| Compound | Space group | measured | Method | Remark | Result |
|---|---|---|---|---|---|
| monoclinic GaInS<sub>3</sub> | C2/m, #12 | GaInS3 (P61): band gap = 2.73 eV (imaging spectroscopic ellipsometry) | r²SCAN+SOC | - | r2SCAN gap with the coupling 1.71 eV |
| cubic Co<sub>4</sub>MoTa | F-43m, #216 | - | DFT-r2SCAN | - | mean Bader basin volume (Ta) 14.0 Å³; mean Bader basin volume (Mo) 15.4 Å³; mean Bader basin volume (Co) 11.6 Å³ |
| triclinic PuS<sub>2</sub>O<sub>9</sub> | P-1, #2 | - | DFT-r2SCAN | - | energy above hull 0.0 meV/atom; cohesive energy 4.71 eV/atom; density 4.44 g/cm³; formation energy with spin-orbit coupling -1.831 eV/atom |
| tetragonal AgMg<sub>3</sub>Ba<sub>2</sub>Ge<sub>4</sub> | P-4m2, #115 | - | DFT-r2SCAN | - | electrons per atom (filled shells, Ba 5p) 6.0; band centre from the Fermi level (filled shells, Ba 5p) -13.45 eV; electrons per atom (filled shells, Ag 4d) 9.8; band centre from the Fermi level (filled shells, Ag 4d) -4.62 eV; electrons per atom (filled shells, Ge 4s) 1.7; band centre from the Fermi level (filled shells, Ge 4s) -8.06 eV |
| tetragonal AlCd<sub>2</sub>AgTe<sub>4</sub> | I-42m, #121 | - | r²SCAN+rVV10 | - | shear modulus 15.0 GPa; Young's modulus 40.6 GPa; Poisson ratio 0.35; density 5.58 g/cm³; hydrostatic bulk modulus 45.8 GPa; universal anisotropy index 0.88 |
| monoclinic Ga<sub>2</sub>RbI<sub>8</sub> | C2/m, #12 | - | r²SCAN+rVV10 | - | net moment 0.00 μB/atom |
| trigonal Al<sub>2</sub>Au<sub>2</sub>MgSc | P-3m1, #164 | - | DFT-r2SCAN | metallic, and in good metals electrons carry most of the heat | bulk over shear modulus 2.05; longitudinal sound speed 4.45 km/s; transverse sound speed 2.42 km/s; mean sound speed 2.70 km/s; Debye temperature 308 K; minimum lattice thermal conductivity 0.76 W/(m K) |
| orthorhombic Ir<sub>3</sub>Rh<sub>2</sub>W<sub>3</sub> | Immm, #71 | - | DFT-r2SCAN | - | energy of formation -0.25 eV/atom |